* Pb$_{2}$CdS$_{2}$Se in P$\bar{3}$m1, #164: optB88-vdW calculated minimum vertical band gap 0.812 eV
* SrNbNO$_{2}$ in P4mm, #99: WC calculated minimum vertical band gap 1.844 eV; vs measured: SrNbNO2 (perovskite, I4/mcm): band gap = 1.8 eV (powder, UV-vis diffuse reflectance spectroscopy)
* Cs$_{2}$NaAuO in P4/mmm, #123: DFT-HSE06 calculated minimum vertical band gap 1.708 eV
* Ag$_{2}$SiSe$_{3}$ in C2/c, #15, lattice fixed to that of Ag$_{2}$SiS$_{3}$: HISS calculated minimum vertical band gap 0.950 eV